compound  space group  system  theory  remark  heat of formation [eV atom⁻¹]  observed
TaVCN  Cm  -  MACE-MPA-0 (machine-learned potential)  -  -0.58  -
Cd2 Hg3 Se2 Te3  Cm, #8  -  r²SCAN+rVV10  doubtful: it includes the strain energy of another functional's geometry  -0.34  -
Cr2 Ge1 Si1 Te6  R3, #146  -  LDA  -  -0.04  -
KNaGe7  P3m1  -  GGA-PBE  -  0.04  -
SiGe2N4  Imma  -  LDA  -  -0.76  -
marcasite-type RuSb$_{2}$  -  -  LDA  doubtful: it includes the strain energy of another functional's geometry  -0.18  formation enthalpy = -50.4 kJ/mol (give or take 0.016, by direct synthesis calorimetry)
Mn2CoNi  P4/mmm  -  GGA-PBEsol  -  0.04  -
Mo1 Re1 S8 W2  -  2D slab  r²SCAN  doubtful: it includes the strain energy of another functional's geometry  -0.77  -
Ge7 Si1  R3, #146  -  GGA-PBE  -  0.15  -
Cu4 Zn1  I4/m, #87  -  RPBE  doubtful: it includes the strain energy of another functional's geometry  -0.04  -
Hf1 O4 Zr1  I4$_{1}$/a, #88  -  MACE-MPA-0+D3(BJ) (machine-learned potential)  -  -3.66  -
GaAlP2  R3m  -  SevenNet-l3i5+D3(BJ) (machine-learned potential)  -  -0.50  -